* VSe2, two-dimensional crystal, strained +1.6% along both in-plane axes: DFT-HSE06 (remark: not the ground state; doubtful: this k-mesh is coarse for a metal) work function 4.74 eV
* Ge3Si3N8 (C2), +0.75% biaxial strain in the (010) plane: HSE06@PBE calculated smallest direct gap 4.121 eV
* rhombohedral FeF3 (R-3c): HSE03 largest spin moment on one atom 4.130 μB; vs expt.: ordered moment 4.45 μB (rhombohedral, for Fe, neutron diffraction)
* Fe2Pt3Ni (P2/m), +4.5% shear strain between [001] and [010]: revTPSS net moment 1.34 μB/atom
* rhombohedral KNbO3 (R3m): GW (G0W0@PBE) calculated smallest direct gap 4.817 eV
* Ag7Cd (Cmmm), +1% biaxial strain in the (010) plane: PET-OMat-S (machine-learned potential) volume 18.3 Å³/atom
* Au4Co2Pd3Sb3 (P3m1): MACE-MPA-0 (machine-learned potential) volume 20.2 Å³/atom
* In2O3 (Pnma): HSE06@PBE calculated smallest direct gap 0.596 eV; vs expt.: In2O3 (cubic, Ia-3): band gap 2.8 eV (direct)
* InGaSb2 (P3m1): DFT-PBE volume 33.7 Å³/atom
* bcc Fe, biaxially strained by -1% in the (001) plane: PET-OMat-S (machine-learned potential) energy relative to the unstrained cell 1.503 meV/atom, mean in-plane stress, positive in tension -2.166 GPa
* YBa2Cu3O7 (Pmmm), uniaxial strain ∥ [100]: -1%: DFT-PBEsol longest distance from Ba to its first shell of neighbours 3.006 Å, mean transverse strain 0.373 %
* HfSi2O6 (C222): RPBE (remark: doubtful: it includes the strain energy of another functional's geometry) energy of formation -2.70 eV/atom
* PdCoNi6 (R-3m): DFT-PBEsol density of states within about 0.2 eV of the Fermi level 1.552 states/eV per atom, spin polarisation near the Fermi level -68.59 %, largest spin moment on one atom 1.915 μB
* In2AlAsSb2 (Imm2), (100)-plane biaxial strain: +3.6%, cell clamped out of plane: DFT-r2SCAN mean distance to the nearest neighbour 2.692 Å, shortest distance from Al to its first shell of neighbours 2.595 Å, longest distance from Al to its first shell of neighbours 2.746 Å
* half-Heusler YNiBi (F-43m): SevenNet-0 (machine-learned potential) energy of formation -0.70 eV/atom
* nitratine (NaNO3), uniaxial strain ∥ [11-20]: +0.5%: DFT-PBEsol volume 12.4 Å³/atom; vs expt.: unstrained NaNO3 (R-3c): volume 12.50 Å³/atom (diffraction)
* Ge3Hf3N8 (P-6), -3% biaxial strain in the (0001) plane, other dimensions held: HSE06@PBE calculated smallest direct gap 2.675 eV
* BN (Fmm2), uniaxial strain ∥ [100]: -2.4%: GW (G0W0@PBE) calculated smallest direct gap 6.327 eV; vs expt.: BN (hexagonal layered, P63/mmc): smallest direct gap 6.36 eV (film, 300 K, photocurrent excitation spectroscopy)
* Hf3TiO8 (Pmm2): rev-vdW-DF2 calculated band gap 2.59 eV
* CuPt-ordered Ga2PAs: MACE-MPA-0 (machine-learned potential) (remark: without LO-TO splitting) top optical phonon 335 cm-1
* InSb (P4/mmm): DFT-PBEsol density of states within about 0.2 eV of the Fermi level 0.527 states/eV per atom, mean Fermi velocity 10.98 10⁵ m/s
* SnO (Cmce), Cmc2₁ starting structure: vdW-DF-cx (remark: doubtful: it includes the strain energy of another functional's geometry) energy relative to the Cmce structure -0.020 meV/atom
* ReSSe, two-dimensional crystal: DFT (LDA) density of states within about 0.2 eV of the Fermi level 0.546 states/eV per atom
* orthorhombic tridymite (SiO2) (C2221), +0.75% uniaxial strain along [100]: Tersoff (force field) energy relative to the unstrained cell 0.203 meV/atom, uniaxial stress, positive in tension 0.548 GPa
* MgCdZn2S4 (Pm): DFT-PBEsol lowest optical phonon at the zone centre (negative if imaginary) 46.17 cm⁻¹, mean electronic relative permittivity 5.621, long-wavelength refractive index (mean over directions) 2.371
* WMoTe4, two-dimensional crystal: DFT-PBE (remark: doubtful) mean electron mass 0.51 m_e
* Ga2TeSe (P-6m2), ordered, space group P-6m2, 30% unlike pairs: PBE+D3(BJ) lattice constant a 3.935 Å, lattice constant c 16.29 Å, density 5.261 g/cm³, mean distance to the nearest neighbour 2.517 Å
* K5AuO2I2 (Pbam): DFT-PBEsol calculated band gap 2.07 eV
* Pb2ZrNbO6 (R3m): SevenNet-0 (machine-learned potential) volume 14.6 Å³/atom
* RhCu3 (Cmmm), biaxially strained by +0.75% in the (001) plane: DFT-PBEsol lattice constant a 5.246 Å, lattice constant b 7.194 Å, lattice constant c 2.573 Å, density 10.04 g/cm³, mean distance to the nearest neighbour 2.571 Å, shortest distance from Rh to its first shell of neighbours 2.571 Å
* WMoS4 (P-6m2), -3% biaxial strain in the (0001) plane: optB88-vdW hole mass (harmonic mean over directions) 0.831 m_e
* zinc-blende CuCl (F-43m), -1.5% biaxial strain in the (110) plane: CHGNet 0.3.0+D3(BJ) (machine-learned potential) lowest optical phonon at the zone centre (negative if imaginary) 154.4 cm⁻¹